Simulation summary

Compound	Symmetry	System	Method	Theoretical largest energy gap near the Fermi level [eV]	Theoretical energy gap between occupied and unoccupied states [eV]	measured
Mo2S3Se	Pmm2	neutral Se interstitial, 24-atom cell	HSE06@PBE	0.785	0.785	Mo2S3Se (alloy, P63/mmc): optical gap 1.79 eV (1 layer, photoluminescence)
trigonal ordered Cd0.5Zn0.5O	P3m1	-	HSE06	1.274	1.274	-